DFT results

Formula & Space group & Case & Method & Remark & Result & measured \\
\hline
Ag (metallic silver) & Fm$\bar{3}$m, #225 & - & GGA-PBE & - & bulk modulus 89 GPa & bulk modulus = 103.6 GPa (single crystal, from (C11+2C12)/3, ultrasonic) \\
In$_6$SSe$_5$ & - & ultrathin sheet & r²SCAN & - & electron effective mass 0.21 m_e & - \\
cobalt nickel silicide (Co$_3$NiSi$_8$) & C2/m, #12 & ε$_{biax}$ = +1% in the (001) plane, all other strains zero & GGA-PBE & - & density of states within about 0.4 eV of the Fermi level 0.274 states/eV per atom; energy relative to the unstrained cell 3.186 meV/atom; mean in-plane stress, positive in tension 3.805 GPa & - \\
LuHgSn & F-43m & - & optB88-vdW & - & density of states within about 0.2 eV of the Fermi level 0.625 states/eV per atom; mean Fermi velocity 5.864 10⁵ m/s & - \\
ordered Ba$_{0.5}$Ca$_{0.5}$TiO$_3$ & P4/mmm, #123 & under biaxial strain of -1.6% in the (110) plane & GGA-PBE & - & volume 12.0 Å³/atom & - \\
alpha-SnO & P4/nmm & +1.6% biaxial strain in the (001) plane, other dimensions held & PBE+D2 & - & calculated smallest direct gap 1.894 eV & unstrained SnO (P4/nmm): smallest direct gap = 2.27 eV \\
Al$_2$NP & P$\bar{6}$m2, #187 & - & PBE+D3(BJ) & - & lowest optical phonon at the zone centre (negative if imaginary) -308.5 cm⁻¹ & - \\
GeO$_8$Zr$_3$ & I$\bar{4}$2m, #121 & under biaxial strain of +1.6% in the (001) plane & GGA-PBE & - & volume 11.4 Å³/atom & unstrained GeO8Zr3 (I-42m): volume = 10.91 Å³/atom (diffraction) \\
HfSiO4 & F-43m & - & GW (G0W0@PBE) & - & calculated smallest direct gap 6.942 eV & - \\
LaGdB12 & Fm-3m & +2% uniaxial strain along [110], other dimensions held & GGA-PBEsol & - & magnetic moment 0.48 μB/atom & - \\
bismuth ruthenium oxide (BiRuO$_3$) & R3c, #161 & under biaxial strain of +2% in the (11$\bar{2}$0) plane & GGA-PBEsol & - & lattice constant c 12.66 Å; density 9.924 g/cm³; mean distance to the nearest neighbour 2.096 Å; shortest distance from Bi to its first shell of neighbours 2.335 Å; longest distance from Bi to its first shell of neighbours 2.462 Å; strain normal to the (11-20) plane -2.228 % & - \\
VNi4ZnO8 & F-43m & - & PBE+U & - & volume 10.6 Å³/atom & - \\
sodium bismuth oxide (Na$_3$BiO$_4$) & I$\bar{4}$2m, #121 & - & DFT-LDA & - & formation energy -1.47 eV/atom & Na3BiO4 (P2/c): formation enthalpy = -291 kcal/mol (298 K) \\
vanadium tantalum carbide (VTaC$_2$) & P$\bar{6}$, #174 & - & r²SCAN & doubtful: it includes the strain energy of another functional's geometry & formation energy -0.07 eV/atom & - \\
ordered Sc$_{0.25}$In$_{0.25}$Al$_{0.25}$Ga$_{0.25}$N & Imma, #74 & - & GGA-PBEsol & - & electron effective mass 0.24 m_e & - \\
Hf$_3$N$_8$Si$_3$ & P$\bar{6}$, #174 & - & GGA-PBEsol & - & hole mass (harmonic mean over directions) 3.332 m_e & - \\
NbW3S8 & Pmm2 & +3.6% biaxial strain in the (010) plane & r2SCAN+D3(BJ) & - & density of states within about 0.4 eV of the Fermi level 0.200 states/eV per atom; energy relative to the unstrained cell 40.37 meV/atom; mean in-plane stress, positive in tension 9.370 GPa & - \\
intermetallic RuCu$_2$Al$_6$ & I4/mmm, #139 & under biaxial strain of -1.5% in the (001) plane & GGA-PBEsol & doubtful & energy relative to the unstrained cell 3.679 meV/atom & - \\
GaInNSb & Pmm2, #25 & - & MACE-MPA-0 (machine-learned potential) & doubtful: it relaxed to a cell whose proportions differ from the given one's by over 8% & volume 21.5 Å³/atom & - \\
Ba2SnTiO6 & P4/mmm & - & GGA-PBEsol & - & lattice constant a 4.061 Å; lattice constant c 8.081 Å; density 6.693 g/cm³; mean distance to the nearest neighbour 2.161 Å & - \\
MgMn2Se4 & Fd-3m & spins ferromagnetic & DFT-LDA & - & formation energy -0.48 eV/atom & - \\
niobium vanadium silicide (NbV$_2$Si$_6$) & C222, #21 & at p = 4 GPa & GGA-PBE & - & density of states within about 0.2 eV of the Fermi level 0.476 states/eV per atom & - \\
C$_4$PbSi$_4$Sn & P3m1, #156 & - & GGA-PBEsol & - & density of states within about 0.2 eV of the Fermi level 0.183 states/eV per atom & - \\
ordered In$_{0.5}$Ga$_{1.5}$O$_3$ & Cm, #8 & ε$_{biax}$ = +4.5% in the (001) plane, all other strains zero & GGA-PBE & doubtful & hole mass (harmonic mean over directions) 1.501 m_e & - \\